Computed values

Within LDA, TiPdNiSn [F-43m] is found to have a DOS within ~0.2 eV of E_F of 0.642 states/eV per atom, a Fermi-surface average of v_F of 3.159 10⁵ m/s, an elastic stiffness coefficient c11 of 178.2 GPa, an elastic stiffness coefficient c12 of 185.9 GPa and an elastic stiffness coefficient c44 of 63.42 GPa.

cotunnite HfO2 [Pnma] was studied in HSE06 (remark: without LO-TO splitting), where its maximum zone-center phonon frequency (no LO-TO splitting) equals 713 cm^-1. In the lab, HfO2 (P21/c) shows a highest zone-centre phonon of 773 cm⁻¹ (Raman scattering).

Within PBEsol, GaMoO4F [P4/nmm] (remark: without LO-TO splitting) is found to have a maximum zone-center phonon frequency (no LO-TO splitting) of 980 cm^-1.

Within TASK, CaAuO2 [C2/m] (same cell size and shape as SrAuO2) is found to have a theoretical band gap E_g of 2.05 eV.

InGa2As3 [C2221] was studied in GFN1-xTB (tight binding), where its cell volume per atom equals 24.2 Å^3/atom.

In2S [R-3m] was studied in SOGGA, where its DOS within ~0.2 eV of E_F equals 0.340 states/eV per atom.

Within vdW-DF3-opt1, Se4O9 [R-3] (-3% biaxial strain in the (0001) plane) is found to have a theoretical minimum direct band gap of 1.897 eV.

La2ScCu [P4mm] was studied in vdW-DF, where its cell volume per atom equals 28.2 Å^3/atom.

Within PBEsol+DMFT, Ti2IClBr4 [Pm] is found to have a theoretical band gap E_g of 0.00 eV.

Within r²SCAN, CsKLi4LaAcAs4 [Cm] is found to have an isotropic aggregate V_P of 3.732 km/s, a transverse wave speed c_T in a polycrystalline solid of 2.277 km/s and a Θ_D (elastic) of 249.4 K.

SrCa2NAs [P4/mmm] (same cell size and shape as SrCa2NSb) was studied in LDA, where its theoretical band gap E_g equals 0.18 eV.

Within rSCAN, Mo3Cu2Al [P4/mmm] is found to have a theoretical band gap E_g of 0.00 eV.

Within PBEsol on HSE06 bands + spin-orbit coupling, CsInS2 [I-4m2] is found to have a one-third of the trace of the electron mobility tensor at 300 K of 108.2 cm² V⁻¹ s⁻¹, a basal-plane component of the electron mobility tensor at 300 K of 112.9 cm² V⁻¹ s⁻¹ and a μ_e along c at 300 K of 98.90 cm² V⁻¹ s⁻¹.

Within r²SCAN, HfZr3C [Pm-3m] is found to have a cell volume per atom of 19.6 Å^3/atom.

CaPdO3 [P6322] was studied in HSE06, where its heat of formation equals -1.50 eV atom⁻¹.

LaRhAl5 [P4/mmm] was studied in r²SCAN, where its ρ(300 K) equals 12.8 micro-ohm cm.